Simulation summary

| formula | symmetry | system | theory | remark | result | expt. |
|---|---|---|---|---|---|---|
| NbRuGe | No. 187 | - | r²SCAN | - | elastic constant C13 98.10 GPa; elastic constant C33 384.8 GPa; elastic constant C44 67.23 GPa; ν_VRH 0.321; longitudinal wave velocity of the polycrystalline aggregate 5.978 km s⁻¹; polycrystalline transverse sound velocity 3.067 km s⁻¹ | - |
| Hg7Se5Te2 | No. 160 | - | PBEsol | - | average volume per atom 30.6 Å³ per atom | - |
| magnesium orthotitanate (Mg2TiO4) | No. 74 | biaxial ε∥ = -2.4%, (010) plane | r²SCAN | - | calculated bandgap 3.71 eV | - |
| Hf2Pd3Au4 | C2/m | - | PET-MAD-S 1.6 (machine-learned potential) | - | lowest zone-center optical phonon frequency (negative if imaginary) 62.50 cm-1 | - |
| Y2NbVO8 | No. 119 | biaxial ε∥ = +1%, (110) plane | PET-OMAD-S (machine-learned potential) | - | ΔE vs. the undeformed cell 1.474 meV per atom; average in-plane stress (tensile positive) 1.709 GPa | - |
| Ir2InB | No. 63 | - | PET-OMat-S (machine-learned potential) | without LO-TO splitting | highest-frequency Γ mode without LO–TO splitting 629 cm-1 | - |
| Pt2ZrS3Te3 | No. 156 | in the Hf2ZrS3Te3 lattice | HSE06 | - | DOS within ~0.2 eV of EF 0.145 states/eV per atom | - |
| Cs3KAg2Sb2 | No. 6 | - | PET-MAD-S 1.6+D3(BJ) (machine-learned potential) | - | heat of formation -0.48 eV/atom | - |
| Y2ScInN4 | No. 25 | - | PBEsol | - | directionally averaged hole effective mass (harmonic mean) 0.413 m₀ | - |
| CoPtCu5 | No. 160 | ε_biax = +2.4% in the (0001) plane, all other strains zero | r²SCAN | - | DOS within ~0.2 eV of EF 0.428 states/eV per atom; spin polarization near EF -25.19 %; largest local magnetic moment (spin contribution) 2.018 μB; average in-plane stress (tensile positive) 9.347 GPa | - |
| Mg4Hg3S6Se | No. 160 | - | SevenNet-0 (machine-learned potential) | - | average volume per atom 25.3 Å³ per atom | - |
| lead pyrophosphate (Pb2P2O7) | No. 12 | - | LDA | - | calculated bandgap 2.89 eV | - |
| MnNiS2O8 | No. 164 | - | PBEsol+U | - | largest local magnetic moment (spin contribution) 4.733 μB | - |
| Na2TeF6 | No. 162 | P-31m site ordering, fraction of unlike pairs = 33% | PBEsol | - | median optical transition energy 5.207 eV; ΔE relative to the P312 configuration 365.9 meV per atom | - |
| CsYHgSe3 | No. 63 | uniaxially strained by +1.5% along [010], zero transverse strain | GW (G0W0@HSE06) | - | calculated bandgap 2.77 eV | unstrained CsYHgSe3 (Cmcm): band gap 2.54 eV (single crystal, (001) face, single-crystal optical absorption) |
| Nb2NiAs | No. 11 | - | LDA | - | DOS within ~0.2 eV of EF 0.649 states/eV per atom | - |
| SnGeO3 | No. 148 | uniaxially strained by +2% along [11-20], zero transverse strain | LDA | - | calculated bandgap 2.13 eV | - |
| Mo4Co3Cu3 | No. 156 | - | PBEsol | - | heat of formation 0.31 eV/atom | - |
| MgAt2 | No. 122 | - | r²SCAN | - | directionally averaged hole effective mass (harmonic mean) 0.801 m₀; polycrystalline shear modulus in the Voigt-Reuss-Hill approximation 4.29 GPa; E_VRH 10.81 GPa; elastic constant C11 11.17 GPa; elastic constant C12 2.96 GPa | - |
| LaIr2Zn2 | No. 139 | - | PBEsol+SOC | - | DOS within ~0.2 eV of EF 0.498 states/eV per atom | - |
| V5Pt3 | No. 115 | - | PET-MAD-S 1.6 (machine-learned potential) | - | elastic constant C44 42.11 GPa; ν_VRH 0.359; longitudinal wave velocity of the polycrystalline aggregate 5.027 km s⁻¹; polycrystalline transverse sound velocity 2.354 km s⁻¹; θD from the mean sound velocity 327.6 K | - |
| LaLiCdAs2 | No. 156 | biaxial ε∥ = +0.75%, (0001) plane | HSE06 | - | calculated min. direct gap 1.540 eV; directionally averaged hole effective mass (harmonic mean) 0.226 m₀; ΔE vs. the undeformed cell 0.998 meV per atom; average in-plane stress (tensile positive) 0.881 GPa | - |
| InGa5AsSb5 | No. 156 | under uniaxial strain of -1.2% in the [0001] direction | r²SCAN | - | ΔE vs. the undeformed cell 1.320 meV per atom; uniaxial stress (tension positive) -1.227 GPa | - |
| KMnVF6 | No. 149 | - | PBEsol | - | largest local magnetic moment (spin contribution) 4.522 μB | - |